We ran DFT (r2SCAN) on Ni16CuSn3GePTeSe [No. 107] (remark: the magnetic order is undecided) and found that its highest magnetic moment on any atom is 0.21 Bohr magnetons, its magnetic polarization J is 0.02 T, its absolute value of the spin polarization at EF is 2 % and its energy of the lowest non-ferromagnetic order relative to the ferromagnetic state is 0.0 meV per magnetic atom.

We ran DFT (r2SCAN) on Mo2SbS2 [P21/m] and found that its bulk modulus K is 86 GPa.

We ran DFT (r2SCAN) on Ti4Au4N3 [No. 166] and found that its ΔEf is -1.17 eV per atom.

We ran hybrid DFT (HSE06) on famatinite Cu3SbS4 [No. 121] and found that its calculated smallest direct band-gap energy Eg,dir is 0.82 eV, its density ρ is 4.64 g/cm³ and its energy relative to competing phases is -35 meV atom⁻¹. Experimentally, it has a band gap of 0.74 eV (famatinite, 298 K) and a density of 4.52 g/cm³ (famatinite, given as specific gravity).

We ran DFT (r2SCAN) on BaLa2Ni3Sn6 [No. 63] and found that its density ρ is 7.40 g/cm³, its energy relative to competing phases is 16 meV atom⁻¹, its cohesive energy (E_coh) is 4.25 eV per atom and its total DOS at the Fermi energy is 0.46 per eV per atom.

When Cu in an interstitial position in ordered W0.5Mo0.5O3 [No. 1] is calculated with DFT (r2SCAN), the excess volume of the cell with one added Cu atom over the pristine cell is -14.6 Å³ and the ΔM_tot of the cell on adding one Cu atom is 0.00 Bohr magnetons.

We ran DFT (r2SCAN) on ordered In1.5Al0.5O3 [No. 206] and found that its ΔEf is -2.15 eV per atom.

We ran DFT (r2SCAN) on Ir4Zn2GaSi [No. 166] and found that its net spin moment is 0.00 Bohr magnetons per atom.

We ran DFT (r2SCAN) on the LaRu2AsN(112) surface [No. 63] and found that its surface energy is 1.11 J/m².

When SrLaRu2O6 [No. 31] is calculated with DFT (r2SCAN), the net spin moment is 0.30 Bohr magnetons per atom.

When Cs2LiScCl6 [No. 225] is calculated with r2SCAN+rVV10, the volume per atom is 26.3 A^3/atom. When Cs2LiScCl6 (R-3m) is measured, the volume is 27.66 Å³/atom (diffraction).

When Mn2FeRh3 [No. 164] is calculated with DFT (r2SCAN), the net spin moment is 2.21 Bohr magnetons per atom.

We ran r2SCAN+rVV10 on Cs2AuH2 [No. 139] and found that its bulk modulus K is 9 GPa.

When the (10-11) surface of PdCu2Be3 [P-3m1] is calculated with DFT (r2SCAN), the work function is 4.65 eV.

We ran RPBE on the NdCo4B4(100) surface [No. 86] and found that its adsorption energy of atomic carbon at the GGA-RPBE level is 1.86 eV.

We ran DFT (PBEsol) on Co4Ni15OsPt20 [No. 87] and found that its volume per atom is 13.0 A^3/atom.